First-principles data

Q: What does r2SCAN+rVV10 give for monoclinic antimony arsenide (space group C2/m)?
A: The volume per atom is 27.4 Å^3/atom.
Experiment gives SbAs (R-3m) a volume of 25.35 Å³/atom (diffraction).

Q: What does r2SCAN+U give for orthorhombic Li$_2$CoO$_2$ (space group Ibca)?
A: The ΔH$_f$ is -1.72 eV per atom.

Task: estimate the r2SCAN+U result for triclinic La$_2$CuMnO$_6$ (space group P-1).
Answer: bulk modulus K 153 GPa

Q: What does r2SCAN+U give for tetragonal manganese(II) molybdate (space group I4$_1$md)?
A: The calculated bandgap is 0.00 eV.

Task: estimate the r2SCAN meta-GGA result for the (001) facet of tetragonal Fe$_6$AlSi (space group P4/mmm).
Answer: γ$_{surf}$ 2.33 J/m²

Task: estimate the r2SCAN+rVV10 result for rhombohedral KHf$_2$V$_3$O$_{12}$ (space group R-3c).
Answer: ΔH$_f$ -3.00 eV per atom

Q: What does r2SCAN+rVV10 give for orthorhombic RuWO$_4$N (space group Pccn)?
A: The calculated density is 7.94 g/cc and the cohesive energy is 6.09 eV per atom.

Task: estimate the r2SCAN meta-GGA result for monoclinic MgHfMn$_2$ (space group Cm).
Answer: magnetic moment 0.00 Bohr magnetons per atom

Task: estimate the the RPA on the bulk modulus (on r2SCAN's orbitals) result for WNiB (space group Pnma).
Answer: bulk modulus in the random-phase approximation 327 GPa

Q: What does r2SCAN meta-GGA give for orthorhombic Zn$_3$ZrO$_5$ (space group Pca2$_1$)?
A: The magnetic moment is 0.00 Bohr magnetons per atom.

Q: What does r2SCAN meta-GGA give for the (111) facet of tetragonal BaB$_6$O (space group P4/mmm)?
A: The γ$_{surf}$ is 1.59 J/m².

Q: What does r2SCAN meta-GGA give for tetragonal YNiRuIrPdZn (space group P4/nmm)?
A: The magnetic moment is 0.00 Bohr magnetons per atom.

Task: estimate the r2SCAN meta-GGA result for trigonal Pb$_2$PoS (space group P-3m1).
Answer: bulk modulus K 46 GPa

Task: estimate the r2SCAN meta-GGA result for the (331) facet of cubic TmFeRh$_2$ (space group Fm-3m).
Answer: γ$_{surf}$ 1.64 J/m²

Q: What does r2SCAN+U give for Al3MoO6 (space group R3)?
A: The calculated density is 4.82 g/cc and the energy relative to the most stable decomposition products is 73 meV per atom.

Task: estimate the r2SCANh result for orthorhombic Tl$_2$TiO$_5$ (space group Pnma).
Answer: calculated bandgap 1.74 eV

Task: estimate the r2SCANh result for tetragonal TlCd$_2$AuS$_4$ (space group I4/m).
Answer: calculated bandgap 1.25 eV

Q: What does a learned potential, at 300 K with vibrations, on a structure that the potential relaxed and DFT didn't give for cubic Cs$_2$KScF$_6$ (space group Fm-3m)?
A: The vibrationally corrected equilibrium volume at room temperature (machine learning interatomic potential) is 19.48 Å^3/atom.

Q: What does r2SCAN+U+rVV10 give for monoclinic Y$_2$CoSnO$_6$ (space group P2$_1$/c)?
A: The ΔH$_f$ is -2.83 eV per atom.

Q: What does r2SCAN meta-GGA give for LaNbO3 (space group P1)?
A: The magnetic moment is 0.00 Bohr magnetons per atom.

Task: estimate the r2SCAN+rVV10 result for antifluorite K2ReCl6 (space group Fm-3m).
Answer: calculated density 3.45 g/cc, energy relative to the most stable decomposition products -102 meV per atom and cohesive energy 3.60 eV per atom
Experimentally, K2ReCl6 (Fm-3m) has a density of 3.34 g/cm³ (298 K).

Task: estimate the r2SCAN+U+rVV10 result for La2CoSnO6 (space group P21/c).
Answer: volume per atom 13.0 Å^3/atom

Task: estimate the r2SCAN meta-GGA result for hexagonal Zr$_3$Fe$_2$CoSn$_3$ (space group P-62m).
Answer: modulus of rigidity (G) 68 GPa and elastic modulus (E) 173 GPa

Q: What does r2SCAN+U give for rhombohedral CrVO$_3$ (space group R-3)?
A: The calculated density is 5.05 g/cc and the energy relative to the most stable decomposition products is 0 meV per atom.

Task: estimate the r2SCAN+rVV10 result for monoclinic Cd$_4$SiAs$_2$Te$_3$ (space group C2).
Answer: calculated bandgap 0.92 eV

Q: What does r2SCAN meta-GGA give for Co3Ni4Cu (space group R-3m) (remark: the magnetic order is undecided)?
A: The magnetic moment is 1.02 Bohr magnetons per atom.

Task: estimate the r2SCAN meta-GGA result for rhombohedral ZrTa$_2$C$_2$ (space group R-3m).
Answer: volume per atom 13.5 Å^3/atom

Task: estimate the HSE06 hybrid DFT result for monoclinic MnFeF$_5$ (space group C2/c).
Answer: calculated minimum direct band gap 2.89 eV, calculated density 3.67 g/cc and energy relative to the most stable decomposition products 19 meV per atom

Q: What does r2SCAN+U+rVV10 give for orthorhombic copper(II) metasilicate (space group Pbca)?
A: The volume per atom is 10.7 Å^3/atom.
When CuSiO3 (R-3) is measured, the volume is 15.50 Å³/atom (diffraction).

Task: estimate the r2SCAN meta-GGA result for SnSbTe (space group P-3m1).
Answer: modulus of rigidity (G) 15 GPa and elastic modulus (E) 36 GPa

Q: What does r2SCAN+U give for monoclinic Ba$_2$MnF$_7$ (space group P2$_1$/c)?
A: The calculated density is 5.07 g/cc and the energy relative to the most stable decomposition products is 32 meV per atom.

Task: estimate the r2SCAN meta-GGA result for tetragonal BaMnNi$_3$ZnGaGeAs (space group P4/nmm).
Answer: magnetic moment 0.00 Bohr magnetons per atom